DFT results

| Formula | Space group | Case | Functional | Bulk modulus B [GPa] | experiment |
|---|---|---|---|---|---|
| AgCuO₂ | C2/m | - | r2SCAN | 64 | bulk modulus 118.2 GPa (high-pressure X-ray powder diffraction to 36 GPa) |
| Li₂MgTiCu₂Ga₂ | P4̄m2 | - | PBEsol | 90 | - |
| Ni4Pd5Cu | P4/mmm | - | r2SCAN | 190 | - |
| MnCoB₂ | Pmma | - | r2SCAN | 262 | - |
| Ti₃ON₃ | I4̄3m | - | r2SCAN | 176 | - |
| FeCoSi₄ | P4/mmm | non-spin-polarized | r2SCAN | 194 | - |
| Li₂Mn₉GeO₁₂ | P3m1 | - | r²SCAN+U | 93 | - |
| Fe₈Rh₃Pd | P4/nmm | - | r2SCAN | 194 | - |
| Mn₂Al₃ | P4₁32 | - | r2SCAN | 85 | - |
| Ni₄Pd | R3̄m | - | r²SCAN+rVV10 | 215 | - |
| Ti3MnC2 | P63/mmc | - | r2SCAN | 124 | - |
| Fe2OsAl | Imma | - | r2SCAN | 207 | - |